First-principles data

crystal; space group; system; functional; atomic volume [Å³/atom]; experiment
BaTi2O5; C2; -2.4% biaxial strain in the (100) plane; DFT (PBEsol); 12; unstrained BaTi2O5 (C2): volume 12.70 Å³/atom (293 K, diffraction)